Calculated properties

Compound, Symmetry, Case, Method, Remark, Result, expt.
Al2Co2Ti, #160, -1% strain applied along the [0001] axis, PBEsol+DMFT, -, largest lasting moment of a d shell in the paramagnet 0.381 μB; largest instantaneous moment of a d shell 1.650 μB; mass enhancement of the quasiparticles 1.576, -
NiNb2Ta3, #65, -, MACE-MPA-0 (machine-learned potential), -, shear modulus (Hill average) 55.18 GPa; Young's modulus (Hill average) 151.4 GPa; Poisson's ratio (Hill average) 0.372; longitudinal speed of sound in a polycrystal 4.600 km/s; transverse speed of sound in a polycrystal 2.075 km/s; elastic Debye temperature 270.9 K, -
brannerite-type ZnV2O6, C2/m, +3% biaxial strain in the (010) plane, r2SCAN, -, energy relative to the unstrained cell 4.236 meV/atom, -
hexagonal TiZnO3, -, +0.5% strain applied along the [0001] axis, r2SCAN, -, volume 10 Å³ per atom, -
Ni3Fe, #139, -, PBEsol, -, volume 11 Å³ per atom, Ni3Fe (Pm-3m): volume 11.14 Å³/atom (diffraction)
Cd4MgO5, #87, +2% strain applied along the [100] axis, HSE06, -, volume 13 Å³ per atom, -
C2H2N2O, #62, P = 4 GPa, B1WC, -, calculated smallest direct gap 5.125 eV, -
Al3PAs2, I-4m2, -, SevenNet-0+D3(BJ) (machine-learned potential), without LO-TO splitting, highest zone-center phonon frequency 406 cm⁻¹, -
Pt3Pd2Co2, #44, -, PBEsol, -, volume 14 Å³ per atom, -
Al6NP4As, P3m1, -, rSCAN, -, volume 19 Å³ per atom, -
15R-ZnS, -, -, Stillinger-Weber (force field), -, volume 20 Å³ per atom, "volume 19.85 Å³/atom (15-layer polytype, diffraction)"
BeZn3N2O, #123, -, PBEsol, -, bulk modulus 153 GPa, -